1. Sn4S5 [No. 87], +2.4% equibiaxial strain in (110): r2SCAN+D3(BJ) volume 24.7 Å³ per atom
2. ordered BeHgSe1.5Te0.5 [No. 160]: PBEsol+D3(BJ)+U (remark: without LO-TO splitting) highest zone-center phonon frequency 560 cm⁻¹
3. CsKPdGe2 [No. 187]: DFT-PBEsol mean electron effective mass 0.31 electron masses
4. Ga3B4P7 [No. 119]: MACE-MPA-0 (machine-learned potential) (remark: without LO-TO splitting) highest zone-center phonon frequency 512 cm⁻¹
5. ordered In0.75Ga0.25P [No. 25]: HISS+SOC calculated smallest direct gap 1.916 eV [experimental value: In0.75Ga0.25P (P63mc): band gap 1.6 eV (nanostructure, 10 K, photoluminescence assigned to band-to-band emission)]
6. GaBP2 [P3m1]: PET-OMAD-S (machine-learned potential) lowest optical phonon at the zone centre (negative if imaginary) 109.0 cm⁻¹
7. ordered CdGeAs0.5P1.5 [No. 5], -2% uniaxial strain parallel to [100]: DFT-r2SCAN energy relative to the unstrained cell 2.237 meV/atom, uniaxial stress, positive in tension -1.524 GPa
8. ordered InAs0.5Sb0.5 [No. 8]: BEEF-vdW volume 33.7 Å³ per atom
9. V3NbRu2 [No. 123]: r2SCAN+SOC calculated band gap 0.00 eV
10. Sr4S3Se [Pm-3m]: EV93 calculated band gap 2.97 eV
11. Zn6S2TeSe3 [No. 1], +0.75% uniaxial strain parallel to [001]: DFT-PBEsol energy relative to the unstrained cell 0.310 meV/atom, uniaxial stress, positive in tension 0.605 GPa
12. CdAlB4 [No. 71], using the MgAlB4 cell parameters: DFT-PBEsol resistivity at 300 K 4.0 μΩ cm
13. LuInB2O6 [No. 148], using the LuGaB2O6 cell parameters: DFT-HSE06 calculated smallest direct gap 7.081 eV
14. Si13C [No. 119]: DFT-PBEsol bulk modulus 101 GPa
15. Zr3Mo [No. 74]: DFT-r2SCAN density 7.353 g/cm³, mean distance to the nearest neighbour 2.902 Å, lattice constant a 7.046 Å, lattice constant b 7.121 Å, lattice constant c 6.654 Å, mean distance from the Zr site to its first shell of neighbours 3.163 Å
16. WV2S2Se4 [No. 8], using the WMo2S2Se4 cell parameters: DFT-PBEsol density of states within about 0.2 eV of the Fermi level 0.455 states/eV per atom, spin polarisation near the Fermi level 5.01 %, largest spin moment on one atom 0.933 μB
17. CoNiRu4 [No. 123]: MACE-MPA-0 (machine-learned potential) shear modulus (Hill average) 143.1 GPa, Young's modulus (Hill average) 360.5 GPa, elastic constant C11 463.1 GPa, elastic constant C12 103.3 GPa, elastic constant C13 184.1 GPa, elastic constant C33 380.5 GPa
18. B4P2BiSb [No. 115]: DFT-r2SCAN lattice constant a 3.474 Å, lattice constant c 10.02 Å, density 5.989 g/cm³, mean distance to the nearest neighbour 2.088 Å
19. BaMgCd [No. 187], using the BaMgAg cell parameters: PET-OMAD-S (machine-learned potential) lowest optical phonon at the zone centre (negative if imaginary) 72.42 cm⁻¹
20. MgGeAs2 [I-42d]: optB86b-vdW calculated band gap 0.56 eV
21. LiGaSe2 [No. 115]: DFT-PBEsol (remark: doubtful) static dielectric constant 9.0
22. ThCr2Si2-type LaNi2As2, (001) biaxial strain, ε∥ = +1.5%, ε⊥ = 0: DFT-HSE06 density of states within about 0.2 eV of the Fermi level 0.312 states/eV per atom, energy relative to the unstrained cell 6.219 meV/atom, mean in-plane stress, positive in tension 3.893 GPa
23. ZrMo2N3 [P-6m2]: DFT-PBEsol (remark: doubtful) resistivity at 300 K 66.2 μΩ cm
24. CoNi3Ag2 [No. 10]: PBEsol+DMFT largest lasting moment of a d shell in the paramagnet 1.579 μB, largest instantaneous moment of a d shell 1.841 μB